Computed values

Formula	Symmetry	Case	Theory	Remark	net magnetization [μB per atom]	measured
CuAl2-type FeGe₂	-	uniaxial strain ∥ [001]: -1.6%	r²SCAN+rVV10	-	0.55	-
TaMnRh₂	P4/mmm	-	PBEsol+SOC	-	0.55	-
Cs₂KMoBrF₅	I4mm	ε_biax = +1.5% in the (001) plane	r²SCAN+D3(BJ)-ATM	-	0.30	-
TiMnTe4	P-3m1	at 1.5 GPa	HSE06	-	0.52	-
BaMnSO	P21/m	-	HSEsol	-	0.00	-
L12-ordered CoPt₃	-	-	WC	-	0.70	saturation moment per atom = 0.61 μB
Ta₃Ti₂CN₄	P-6m2	at the lattice parameters of Ta₃V₂CN₄	HSE06	-	0.13	-
Co₃CuAl₂	P4mm	ε_biax = +3% in the (001) plane	PBEsol+SOC	-	0.41	-
Co₅Al₃	Im-3m	-	OFR2	-	0.63	-
Co₃PtN	Pm-3m	ε_biax = +1% in the (001) plane	LDA	-	1.02	-
CrCu₃Te₃Se	R3m	-	HISS	-	0.13	-
Heusler Co₂MnGa	-	+4.5% strain along [111], no Poisson relaxation	r²SCAN	-	1.18	unstrained Co2MnGa (L21 full Heusler (Cu2MnAl type), Fm-3m): saturation moment per atom = 1.012 μB (magnetometry)
HfCo2Ga	Fm-3m	-	HISS	-	0.76	saturation moment per atom = 0.135 μB (L2_1)
NbVF₆	I4/mmm	ε_biax = +4.5% in the (001) plane	WC	-	0.00	-
MgV₂Te₄	C2/m	-	r²SCAN	-	0.57	-
Mn₂FePd	Pmm2	at 4 GPa	r²SCAN+SOC	-	2.80	-
InFeB2O6	R-3	-	PBEsol	not the ground state	0.50	-
MnPd₂Pb	Fm-3m	-	r²SCAN	-	1.12	-
TaNbMn	Imma	-	HSE06	-	0.64	-
Mn₃Mg₂STe₄	R3m	-	r²SCAN	not the ground state	1.50	-
Mn3CdN	Pm-3m	-	MS2	not the ground state	2.02	-
SrCrF₆	P312	-	rSCAN	-	0.25	-
TiAg₃	P6₃/mmc	-	PBEsol	-	0.22	-
Hf₃VP₄	P3m1	-	PBEsol+SOC	-	0.06	-
CuNiGe₃O₈	Cm	(100) plane strained biaxially by -2.25%, remaining dimensions unchanged	HSE06	doubtful: two programs disagree under PBEsol	0.23	-
Co₂Ge	Fm-3m	-	r²SCAN	doubtful	0.45	-
AlB2-type MnB₂	-	uniaxial strain ∥ [1-100]: +1.5%	HSE06	-	0.00	unstrained MnB2 (AlB2 type, P6/mmm): saturation moment per atom = 0.0833 μB (bulk magnetic measurements)
Rb2MnCl4Br2	I4/mmm	on the lattice of K2MnCl4Br2	AM05+U+SOC	-	0.34	-
CaFe₂Al₃	P4/mmm	+3.38% shear, axes [110] and [001]	rev-vdW-DF2	-	0.17	-
TbY₂AuZn₂	P-3m1	-	PBEsol	-	0.99	-
Cd₂MnI₂Cl₄	C2/m	-	LDA	-	0.56	-
NbMo₂CrO₆	R3	at the lattice parameters of VMo₂CrO₆	MS1	doubtful: the run may have ended in a false, metastable or unconverged electronic or spin state	0.00	-